First-principles data

We ran r2SCAN on CuPt15Se16 [Fmmm] and found that its ΔH_f is -0.36 eV/atom.
When Rb2CuTaTe4 [Fddd] is calculated with r2SCAN+rVV10, the atomic volume is 36.2 Å^3/atom.
We ran HSE06 on SrLu2O4 (strontium lutetium oxide) [Pnma] and found that its calculated VBM–CBM gap is 5.32 eV.
We ran r2SCAN+rVV10 on Cd32GaSe8S24 [Cm] (no spin) and found that its atomic volume is 25.8 Å^3/atom.
We ran r2SCAN on the (011) facet of Ca2CdP2 [Cmc2_1] (remark: may be polar) and found that its surface energy per unit area is 0.88 J/m^2.
When Sc2NiSi [Fm-3m] is calculated with r2SCAN+rVV10, the ρ is 4.45 g/cm³, the cohesive energy per atom is 5.12 eV/atom and the Fermi-level density of states is 0.449 per eV per atom.
When Ni3Ge4 [C2/m] is calculated with r2SCAN, the incompressibility is 140 GPa.
When Zr2TaOs5B2 [P4/mbm] is calculated with r2SCAN, the elongation of the Wulff shape is 1, the flatness of the crystal's equilibrium form is 1.01, the largest {hkl} Wulff area fraction is 43 %, the Wulff-averaged surface energy is 3.15 J/m^2, the nanoparticle formation energy (size 5 nm) is -0.280 eV/atom and the sphericity of the equilibrium crystal shape is 0.97.
When a neutral O vacancy in Ruddlesden–Popper NaNdTiO4 [P-42_1m] (O-rich) is calculated with r2SCAN, the formation enthalpy is 6.00 eV.
We ran r2SCAN on ordered Mg0.875Cd0.0625Zn0.0625O [P4/mmm] and found that its ρ is 4.17 g/cm³, its energy relative to the most stable decomposition products is 37 meV atom⁻¹ and its cohesive energy per atom is 4.99 eV/atom.
We ran r2SCAN on a neutral Cu vacancy in Ir4Cu2B3 [Amm2] and found that its ΔM_tot per vacancy is 0.00 μB.
We ran r2SCAN on SrNi2As2 [I4/mmm] and found that its γ (most stable face and termination) is 0.59 J/m^2.
We ran G₀W₀@r2SCAN on CaAg2Se2 [P-3m1] (atoms: as cut) and found that its calculated G₀W₀ quasiparticle band gap is 1.67 eV.
We ran r2SCAN on ScMgIr2 [P4/mmm] and found that its atomic volume is 15.6 Å^3/atom.
We ran r2SCAN on Pd2AuHg [Fm-3m] and found that its net magnetic moment μ is 0.00 Bohr magnetons per atom.
We ran G₀W₀@r2SCAN on ordered GeSe0.5S0.5 [Pmc2_1] and found that its calculated G₀W₀ quasiparticle band gap is 1.73 eV. In the lab, GeSe0.5S0.5 (alloy, Pnma) shows a band gap of 1.38 eV (polarised absorption and photoreflectance).
When ordered InAs0.25P0.75 [Amm2] is calculated with r2SCAN+rVV10, the net magnetic moment μ is 0.00 Bohr magnetons per atom.
When AgMg2GaTe4 [I-42m] is calculated with the study of doping limits (r2SCAN, against HSE06's band edges), the E_CBM − E_pin for n-type doping is 0.71 eV, the p-type pinning level E_pin − E_VBM is 0.45 eV and the higher of the two doping limits, each measured into the gap from its band edge is 0.71 eV.
When CoSiO3 [Pbca] is calculated with r2SCAN, the ρ is 4.25 g/cm³ and the cohesive energy per atom is 5.83 eV/atom. Measurements on it find a density of 4.222 g/cm³ (orthopyroxene).
We ran r2SCAN on the (01-12) facet of LuBi(BO3)2 [R-3] and found that its surface energy per unit area is 0.83 J/m^2.
When Ag2CuSbSe4 [I-42m] is calculated with a learned potential, on slabs that it relaxed and DFT didn't, the mean surface energy γ of the equilibrium morphology (slabs relaxed by ML force field, not by DFT) is 0.37 J/m^2, the Wulff area fraction of the main facet family from slabs relaxed with a machine-learning potential but not with DFT is 66 %, the flatness of the Wulff construction from slabs optimized with a machine-learned interatomic potential and not with DFT is 1, the elongation of the Wulff polyhedron based on surface slabs relaxed by a machine-learned force field instead of DFT is 1.04 and the ECS sphericity from MLFF-relaxed slabs without DFT relaxation is 0.918.
We ran r2SCAN on the (102) facet of NaAlSe2 [I-42d] and found that its surface energy per unit area is 0.51 J/m^2.
We ran r2SCAN+rVV10 on the (0001) facet of ordered Zr0.5Ti0.5B2 [P6/mmm] and found that its surface energy per unit area is 4.29 J/m^2.
When the (100) facet of SrMg8Hg3Zn4S16 [I-4m2] is calculated with r2SCAN, the surface energy per unit area is 0.51 J/m^2.
We ran r2SCANh on ordered Ba0.125Sr1.875In2O5 [P1] and found that its calculated VBM–CBM gap is 2.21 eV.
We ran RPBE on the (0001) facet of ScNi5 [P6/mmm] (slab: large) and found that its sulfur adsorption energy calculated with the RPBE functional is -2.18 eV.
When Zn2SnS4 [I-42m] is calculated with G₀W₀@r2SCAN, before the exciton, the calculated G₀W₀ quasiparticle gap (excitonic effects neglected) is 3.18 eV.
When the (20-21) facet of Hf2TiN [P6_3/mmc] is calculated with r2SCAN, the surface energy per unit area is 2.03 J/m^2.
When LiBa4Mo2N7 [P2/c] is calculated with r2SCAN, the incompressibility is 66 GPa.
We ran r2SCAN on the (10-10) facet of Ru7B3 [P6_3mc] and found that its WF is 4.74 eV.
We ran r2SCAN+rVV10 on Zn2GaBi5 [Cm] and found that its atomic volume is 27.4 Å^3/atom.
When the (010) facet of ScInSn [Cmcm] is calculated with r2SCAN, the non-dissociative CO2 adsorption energy with the r2SCAN functional is -1.92 eV.